## orthorhombic P [#64], As substitutional, sublattice concentration 1/24
PBEsol+D3(BJ) results
remark: doubtful: it includes the strain energy of another functional's geometry
substitution energy: 0.2 eV

## cubic B4Sb3P [#215]
PET-OMat-S+D3(BJ) (machine-learned potential) results
highest zone-centre vibration of the computed cell: 683.4 cm⁻¹
energy of mixing from BP and BSb in the F-43m structure: 88.65 meV/atom

## orthorhombic CuInSe2 [#31], (100) slab, 4.1 Å thin film
HSE06 hybrid DFT results
theoretical band gap: 1.4 eV
experimental value: bulk CuInSe2 (chalcopyrite, I-42d): band gap = 1.02 eV

## rutile VO2
DFT-LDA results
remark: doubtful: it includes the strain energy of another functional's geometry
formation energy: -2.7 eV per atom
experimental value: formation enthalpy = -713 kJ/mol (tetragonal)

## monoclinic PtPdTe4 [#14]
PET-OMAD-S (machine-learned potential) results
formation energy: -0.3 eV per atom

## tetragonal ZrV2H4 [#88]
PET-OMat-S (machine-learned potential) results
elastic constant C44: 62.33 GPa
highest zone-centre vibration of the computed cell: 1419 cm⁻¹
Poisson's ratio (Hill average): 0.328
longitudinal speed of sound in a polycrystal: 6.642 km/s
transverse speed of sound in a polycrystal: 3.360 km/s
elastic Debye temperature: 552.1 K

## monoclinic LaY5Al2O12 [#8]
DFT (PBEsol) results
theoretical band gap: 4.3 eV

## 1T-SnSe2 [#164], sheet, 3-layer slab
HSEsol results
theoretical band gap: 1.2 eV
experimental value: bulk SnSe2 (P-3m1): band gap = 1.31 eV (indirect absorption edge at 5-300 K)

## trigonal Ge2Si3C3Sn2 [#156]
DFT (PBEsol) results
density of states within about 0.4 eV of the Fermi level: 0.094 states/eV per atom

## tetragonal Co2ZrSi2 [#139], (100) slab, 7.4 Å thin film
vdW-DF2 results
work function: 4.4 eV

## rhombohedral W6Mo [#148], (11-20) slab, 6.0 Å thin film
PW91 results
remark: doubtful: it includes the strain energy of another functional's geometry
surface energy: 3.7 J/m²

## Zr, (10-10) film, ~11 Å thick, outermost Zr replaced by Nb
DFT (PBEsol) results
mean distance to the nearest neighbour: 2.901 Å
height between the outermost atoms: 8.010 Å
distance from a replaced site to the nearest atom of the rest of the film: 2.825 Å

## monoclinic ordered Sn0.5Si0.25Ge0.25S2 [#5]
PET-OMat-S (machine-learned potential) results
shear modulus (Hill average): 13.07 GPa
Young's modulus (Hill average): 30.38 GPa
highest zone-centre vibration of the computed cell: 539.6 cm⁻¹
energy of mixing from SiGe3S8 and Sn3SiS8 in the C2 structure: -6.788 meV/atom
Poisson's ratio (Hill average): 0.162
longitudinal speed of sound in a polycrystal: 3.261 km/s

## α-HgI2 [#137], sheet, 3-layer slab
PBE+D3(BJ) results
ionization potential: 6.0 eV

## tetragonal ordered In0.2Ga0.8 [#125], (100) slab, 5.7 Å thin film
DFT (PBEsol) results
density of states within about 0.2 eV of the Fermi level: 0.434 states/eV per atom

## CrI2 [Cmc21]
PBE+D3(BJ) results
largest spin moment on one atom: 3.441 μB
experimental value: ordered moment = 2.95 μB (for Cr, 8 K, time-of-flight neutron powder diffraction)

## Ti5Ge3 [P63/mcm], neutral Ti vacancy (8-fold site), 32-atom cell, Ti-rich
DFT (PBE) results
formation energy: 2.2 eV

## orthorhombic ordered Cd0.5Hg0.5S0.5Se0.5 [#25], P substitutional on S, sublattice concentration 1/8
r2SCAN+D3(BJ)-ATM results
remark: doubtful
net spin moment of the cell: 0.250 μB
largest spin moment on one atom: 0.035 μB

## trigonal Ca2Mg4AsBi3 [#156]
DFT (PBEsol) results
elastic constant C13: 23.21 GPa
elastic constant C33: 67.16 GPa
elastic constant C44: 29.61 GPa
Poisson's ratio (Hill average): 0.240

## orthorhombic NiGe, (001) slab, 11.5 Å thin film
DFT (PBE) results
work function: 4.1 eV

## InBi [P4/nmm]
DFT-LDA results
density of states within about 0.2 eV of the Fermi level: 0.263 states/eV per atom

## hexagonal ordered Hf0.5Zr0.5 [#187], (11-20) slab, 7.9 Å thin film
PET-OMat-S (machine-learned potential) results
surface energy: 1.8 J/m²

## cubic AuGa2 [#225], neutral H at an interstitial site, 24-atom cell, Ga-rich growth conditions
DFT (PBEsol) results
formation energy: 0.9 eV

## hexagonal Mn3Sn [#194], (0001) slab, 8.6 Å thin film
CHGNet 0.3.0 (machine-learned potential) results
surface energy: 1.1 J/m²